First-principles data

Compound	Symmetry	Case	Theory	Remark	Result	lab value
cubic YNiSb	F-43m, no. 216	temperature: 300	hybrid DFT (HSE06)	-	lattice contribution to the thermal conductivity at 300 K, maximum over all directions (Boltzmann transport, HSE06) 10.01 W m-1 K-1; average lattice thermal conductivity without isotope scattering at 300 K from the Boltzmann transport equation using HSE06 10.36 W m-1 K-1; Γ_4ph/Γ_total of heat-carrying modes (300 K, BTE, HSE06) 11.7 %; phonon mean free path at which the normalized cumulative κL reaches 0.5 (BTE with HSE06, T = 300 K) 25.3 nm; 300 K lattice thermal conductivity (LTC) along a from the Peierls–Boltzmann equation using HSE06 10.01 W m-1 K-1; lattice thermal conductivity along the b axis at 300 K from the Boltzmann transport equation with HSE06 10.01 W m-1 K-1	thermal conductivity 2.3 W/(m K) (300 K, lattice part)
monoclinic Ga2O3	-	-	hybrid DFT (HSE06)	-	lattice contribution to the thermal conductivity at 300 K, maximum over all directions (Boltzmann transport, HSE06) 20.82 W m-1 K-1	-
TmCuO2	R-3m	temperature: 300	hybrid DFT (HSE06)	-	lattice contribution to the thermal conductivity at 300 K, maximum over all directions (Boltzmann transport, HSE06) 35.89 W m-1 K-1; average lattice thermal conductivity without isotope scattering at 300 K from the Boltzmann transport equation using HSE06 28.22 W m-1 K-1; Γ_4ph/Γ_total of heat-carrying modes (300 K, BTE, HSE06) 8.5 %; phonon mean free path at which the normalized cumulative κL reaches 0.5 (BTE with HSE06, T = 300 K) 222.6 nm; 300 K lattice thermal conductivity (LTC) along a from the Peierls–Boltzmann equation using HSE06 23.88 W m-1 K-1; lattice thermal conductivity along the b axis at 300 K from the Boltzmann transport equation with HSE06 23.88 W m-1 K-1	-
monoclinic CoGaO3	C2/m, no. 12	temperature: 300	hybrid DFT (HSE06)	-	lattice contribution to the thermal conductivity at 300 K, maximum over all directions (Boltzmann transport, HSE06) 78.62 W m-1 K-1; average lattice thermal conductivity without isotope scattering at 300 K from the Boltzmann transport equation using HSE06 50.66 W m-1 K-1; Γ_4ph/Γ_total of heat-carrying modes (300 K, BTE, HSE06) 3.6 %; phonon mean free path at which the normalized cumulative κL reaches 0.5 (BTE with HSE06, T = 300 K) 127.9 nm; 300 K lattice thermal conductivity (LTC) along a from the Peierls–Boltzmann equation using HSE06 30.54 W m-1 K-1; lattice thermal conductivity along the b axis at 300 K from the Boltzmann transport equation with HSE06 78.62 W m-1 K-1	-
CdInPS	P3m1	temperature: 300	hybrid DFT (HSE06)	-	lattice contribution to the thermal conductivity at 300 K, maximum over all directions (Boltzmann transport, HSE06) 22.11 W m-1 K-1; average lattice thermal conductivity without isotope scattering at 300 K from the Boltzmann transport equation using HSE06 22.57 W m-1 K-1; Γ_4ph/Γ_total of heat-carrying modes (300 K, BTE, HSE06) 21.4 %; phonon mean free path at which the normalized cumulative κL reaches 0.5 (BTE with HSE06, T = 300 K) 331.0 nm; 300 K lattice thermal conductivity (LTC) along a from the Peierls–Boltzmann equation using HSE06 22.11 W m-1 K-1; lattice thermal conductivity along the b axis at 300 K from the Boltzmann transport equation with HSE06 22.11 W m-1 K-1	-
tetragonal ordered CdSe0.5S0.5	I-42d, no. 122	temperature: 300	hybrid DFT (HSE06)	-	lattice contribution to the thermal conductivity at 300 K, maximum over all directions (Boltzmann transport, HSE06) 10.79 W m-1 K-1; average lattice thermal conductivity without isotope scattering at 300 K from the Boltzmann transport equation using HSE06 10.88 W m-1 K-1; Γ_4ph/Γ_total of heat-carrying modes (300 K, BTE, HSE06) 33.5 %; phonon mean free path at which the normalized cumulative κL reaches 0.5 (BTE with HSE06, T = 300 K) 324.1 nm; 300 K lattice thermal conductivity (LTC) along a from the Peierls–Boltzmann equation using HSE06 10.54 W m-1 K-1; lattice thermal conductivity along the b axis at 300 K from the Boltzmann transport equation with HSE06 10.54 W m-1 K-1	-
La4Ag3AuTe8	P1	temperature: 300	hybrid DFT (HSE06)	-	lattice contribution to the thermal conductivity at 300 K, maximum over all directions (Boltzmann transport, HSE06) 0.49 W m-1 K-1; average lattice thermal conductivity without isotope scattering at 300 K from the Boltzmann transport equation using HSE06 0.41 W m-1 K-1; Γ_4ph/Γ_total of heat-carrying modes (300 K, BTE, HSE06) 23.2 %; phonon mean free path at which the normalized cumulative κL reaches 0.5 (BTE with HSE06, T = 300 K) 4.8 nm; 300 K lattice thermal conductivity (LTC) along a from the Peierls–Boltzmann equation using HSE06 0.34 W m-1 K-1; lattice thermal conductivity along the b axis at 300 K from the Boltzmann transport equation with HSE06 0.49 W m-1 K-1	-
spinel ZnCo2O4	-	temperature: 300	hybrid DFT (HSE06)	-	lattice contribution to the thermal conductivity at 300 K, maximum over all directions (Boltzmann transport, HSE06) 65.30 W m-1 K-1; average lattice thermal conductivity without isotope scattering at 300 K from the Boltzmann transport equation using HSE06 68.34 W m-1 K-1; Γ_4ph/Γ_total of heat-carrying modes (300 K, BTE, HSE06) 3.7 %; phonon mean free path at which the normalized cumulative κL reaches 0.5 (BTE with HSE06, T = 300 K) 235.7 nm; 300 K lattice thermal conductivity (LTC) along a from the Peierls–Boltzmann equation using HSE06 65.30 W m-1 K-1; lattice thermal conductivity along the b axis at 300 K from the Boltzmann transport equation with HSE06 65.30 W m-1 K-1	-
chalcopyrite ZnGeN2	-	temperature: 300	hybrid DFT (HSE06)	-	lattice contribution to the thermal conductivity at 300 K, maximum over all directions (Boltzmann transport, HSE06) 70.60 W m-1 K-1; average lattice thermal conductivity without isotope scattering at 300 K from the Boltzmann transport equation using HSE06 71.76 W m-1 K-1; Γ_4ph/Γ_total of heat-carrying modes (300 K, BTE, HSE06) 3.2 %; phonon mean free path at which the normalized cumulative κL reaches 0.5 (BTE with HSE06, T = 300 K) 310.7 nm; 300 K lattice thermal conductivity (LTC) along a from the Peierls–Boltzmann equation using HSE06 62.95 W m-1 K-1; lattice thermal conductivity along the b axis at 300 K from the Boltzmann transport equation with HSE06 62.95 W m-1 K-1	-
AgB3O5	Pna21	temperature: 300	hybrid DFT (HSE06)	-	lattice contribution to the thermal conductivity at 300 K, maximum over all directions (Boltzmann transport, HSE06) 2.12 W m-1 K-1; average lattice thermal conductivity without isotope scattering at 300 K from the Boltzmann transport equation using HSE06 1.60 W m-1 K-1; Γ_4ph/Γ_total of heat-carrying modes (300 K, BTE, HSE06) 16.8 %; phonon mean free path at which the normalized cumulative κL reaches 0.5 (BTE with HSE06, T = 300 K) 2.3 nm; 300 K lattice thermal conductivity (LTC) along a from the Peierls–Boltzmann equation using HSE06 2.12 W m-1 K-1; lattice thermal conductivity along the b axis at 300 K from the Boltzmann transport equation with HSE06 1.31 W m-1 K-1	-
trigonal Mg4VO5	P-3m1, no. 164	temperature: 300	hybrid DFT (HSE06)	without scattering by spins	lattice contribution to the thermal conductivity at 300 K, maximum over all directions (Boltzmann transport, HSE06) 24.76 W m-1 K-1; average lattice thermal conductivity without isotope scattering at 300 K from the Boltzmann transport equation using HSE06 24.16 W m-1 K-1; 300 K lattice thermal conductivity (LTC) along a from the Peierls–Boltzmann equation using HSE06 24.76 W m-1 K-1; lattice thermal conductivity along the b axis at 300 K from the Boltzmann transport equation with HSE06 24.76 W m-1 K-1; component of the lattice thermal conductivity tensor along c at 300 K (DFT-HSE06, BTE) 17.18 W m-1 K-1	-
CaTa2O6	Pnma	temperature: 300	hybrid DFT (HSE06)	-	lattice contribution to the thermal conductivity at 300 K, maximum over all directions (Boltzmann transport, HSE06) 8.44 W m-1 K-1; average lattice thermal conductivity without isotope scattering at 300 K from the Boltzmann transport equation using HSE06 5.19 W m-1 K-1; Γ_4ph/Γ_total of heat-carrying modes (300 K, BTE, HSE06) 6.0 %; phonon mean free path at which the normalized cumulative κL reaches 0.5 (BTE with HSE06, T = 300 K) 20.7 nm; 300 K lattice thermal conductivity (LTC) along a from the Peierls–Boltzmann equation using HSE06 3.64 W m-1 K-1; lattice thermal conductivity along the b axis at 300 K from the Boltzmann transport equation with HSE06 8.44 W m-1 K-1	-
antifluorite Li2Te	-	temperature: 300, grain: 20	hybrid DFT (HSE06)	-	lattice contribution to the thermal conductivity at 300 K, maximum over all directions (Boltzmann transport, HSE06) 8.77 W m-1 K-1; average lattice thermal conductivity without isotope scattering at 300 K from the Boltzmann transport equation using HSE06 9.49 W m-1 K-1; Γ_4ph/Γ_total of heat-carrying modes (300 K, BTE, HSE06) 15.0 %; phonon mean free path at which the normalized cumulative κL reaches 0.5 (BTE with HSE06, T = 300 K) 36.6 nm; 300 K lattice thermal conductivity (LTC) along a from the Peierls–Boltzmann equation using HSE06 8.77 W m-1 K-1; lattice thermal conductivity along the b axis at 300 K from the Boltzmann transport equation with HSE06 8.77 W m-1 K-1	-
tetragonal RhSbO4	I41md, no. 109	temperature: 300	hybrid DFT (HSE06)	-	lattice contribution to the thermal conductivity at 300 K, maximum over all directions (Boltzmann transport, HSE06) 58.99 W m-1 K-1; average lattice thermal conductivity without isotope scattering at 300 K from the Boltzmann transport equation using HSE06 43.30 W m-1 K-1; Γ_4ph/Γ_total of heat-carrying modes (300 K, BTE, HSE06) 8.8 %; phonon mean free path at which the normalized cumulative κL reaches 0.5 (BTE with HSE06, T = 300 K) 96.9 nm; 300 K lattice thermal conductivity (LTC) along a from the Peierls–Boltzmann equation using HSE06 34.88 W m-1 K-1; lattice thermal conductivity along the b axis at 300 K from the Boltzmann transport equation with HSE06 34.88 W m-1 K-1	-
Li2BaGaAlO2N2	P2/m	temperature: 300	hybrid DFT (HSE06)	-	lattice contribution to the thermal conductivity at 300 K, maximum over all directions (Boltzmann transport, HSE06) 9.74 W m-1 K-1; average lattice thermal conductivity without isotope scattering at 300 K from the Boltzmann transport equation using HSE06 5.50 W m-1 K-1; Γ_4ph/Γ_total of heat-carrying modes (300 K, BTE, HSE06) 7.0 %; phonon mean free path at which the normalized cumulative κL reaches 0.5 (BTE with HSE06, T = 300 K) 27.3 nm; 300 K lattice thermal conductivity (LTC) along a from the Peierls–Boltzmann equation using HSE06 3.36 W m-1 K-1; lattice thermal conductivity along the b axis at 300 K from the Boltzmann transport equation with HSE06 9.74 W m-1 K-1	-
cubic Au2S	Pn-3m, no. 224	-	hybrid DFT (HSE06)	-	lattice contribution to the thermal conductivity at 300 K, maximum over all directions (Boltzmann transport, HSE06) 4.75 W m-1 K-1	-
BaSr3Ti4O12	I4mm	-	hybrid DFT (HSE06)	-	lattice contribution to the thermal conductivity at 300 K, maximum over all directions (Boltzmann transport, HSE06) 4.81 W m-1 K-1	-
monoclinic Pt2Ga2O7	C2/m, no. 12	temperature: 300	hybrid DFT (HSE06)	-	lattice contribution to the thermal conductivity at 300 K, maximum over all directions (Boltzmann transport, HSE06) 50.54 W m-1 K-1; average lattice thermal conductivity without isotope scattering at 300 K from the Boltzmann transport equation using HSE06 23.46 W m-1 K-1; Γ_4ph/Γ_total of heat-carrying modes (300 K, BTE, HSE06) 5.0 %; phonon mean free path at which the normalized cumulative κL reaches 0.5 (BTE with HSE06, T = 300 K) 82.3 nm; 300 K lattice thermal conductivity (LTC) along a from the Peierls–Boltzmann equation using HSE06 3.86 W m-1 K-1; lattice thermal conductivity along the b axis at 300 K from the Boltzmann transport equation with HSE06 50.54 W m-1 K-1	-
tetragonal ordered Hg0.5Zn0.5SnP2	I-4, no. 82	temperature: 300	hybrid DFT (HSE06)	-	lattice contribution to the thermal conductivity at 300 K, maximum over all directions (Boltzmann transport, HSE06) 9.26 W m-1 K-1; average lattice thermal conductivity without isotope scattering at 300 K from the Boltzmann transport equation using HSE06 9.51 W m-1 K-1; 4ph share of heat-carrying phonon scattering at T = 300 K in HSE06 18 %; phonon mean free path at which the normalized cumulative κL reaches 0.5 (BTE with HSE06, T = 300 K) 176.8 nm; 300 K lattice thermal conductivity (LTC) along a from the Peierls–Boltzmann equation using HSE06 9.26 W m-1 K-1; lattice thermal conductivity along the b axis at 300 K from the Boltzmann transport equation with HSE06 9.26 W m-1 K-1	-
monoclinic CuGeSiP3	Cm, no. 8	-	hybrid DFT (HSE06)	-	lattice contribution to the thermal conductivity at 300 K, maximum over all directions (Boltzmann transport, HSE06) 33.13 W m-1 K-1	-
orthorhombic RbTaN2	Pna21, no. 33	temperature: 300	hybrid DFT (HSE06)	-	lattice contribution to the thermal conductivity at 300 K, maximum over all directions (Boltzmann transport, HSE06) 1.71 W m-1 K-1; average lattice thermal conductivity without isotope scattering at 300 K from the Boltzmann transport equation using HSE06 1.47 W m-1 K-1; Γ_4ph/Γ_total of heat-carrying modes (300 K, BTE, HSE06) 28.7 %; phonon mean free path at which the normalized cumulative κL reaches 0.5 (BTE with HSE06, T = 300 K) 2.9 nm; 300 K lattice thermal conductivity (LTC) along a from the Peierls–Boltzmann equation using HSE06 1.27 W m-1 K-1; lattice thermal conductivity along the b axis at 300 K from the Boltzmann transport equation with HSE06 1.71 W m-1 K-1	-
delafossite CuFeO2	R-3m, no. 166	temperature: 300	hybrid DFT (HSE06)	without scattering by spins	lattice contribution to the thermal conductivity at 300 K, maximum over all directions (Boltzmann transport, HSE06) 35.40 W m-1 K-1; average lattice thermal conductivity without isotope scattering at 300 K from the Boltzmann transport equation using HSE06 25.00 W m-1 K-1; 300 K lattice thermal conductivity (LTC) along a from the Peierls–Boltzmann equation using HSE06 19.10 W m-1 K-1; lattice thermal conductivity along the b axis at 300 K from the Boltzmann transport equation with HSE06 19.10 W m-1 K-1; component of the lattice thermal conductivity tensor along c at 300 K (DFT-HSE06, BTE) 35.40 W m-1 K-1	thermal conductivity 8.6 W/(m K) (301 K), thermal conductivity 6 W/(m K) (304 K)
trigonal NiPtS2Br2	P-3m1, no. 164	temperature: 300	HSE06+D3	without scattering by spins	lattice contribution to the thermal conductivity at 300 K, maximum over all directions (Boltzmann transport, HSE06) 41.49 W m-1 K-1; average lattice thermal conductivity without isotope scattering at 300 K from the Boltzmann transport equation using HSE06 28.79 W m-1 K-1; 300 K lattice thermal conductivity (LTC) along a from the Peierls–Boltzmann equation using HSE06 41.49 W m-1 K-1; lattice thermal conductivity along the b axis at 300 K from the Boltzmann transport equation with HSE06 41.49 W m-1 K-1; component of the lattice thermal conductivity tensor along c at 300 K (DFT-HSE06, BTE) 1.25 W m-1 K-1	-
tetragonal CuZnO2	P-4m2, no. 115	temperature: 300	hybrid DFT (HSE06)	without scattering by spins	lattice contribution to the thermal conductivity at 300 K, maximum over all directions (Boltzmann transport, HSE06) 20.91 W m-1 K-1; average lattice thermal conductivity without isotope scattering at 300 K from the Boltzmann transport equation using HSE06 19.67 W m-1 K-1; 300 K lattice thermal conductivity (LTC) along a from the Peierls–Boltzmann equation using HSE06 20.91 W m-1 K-1; lattice thermal conductivity along the b axis at 300 K from the Boltzmann transport equation with HSE06 20.91 W m-1 K-1; component of the lattice thermal conductivity tensor along c at 300 K (DFT-HSE06, BTE) 15.63 W m-1 K-1	-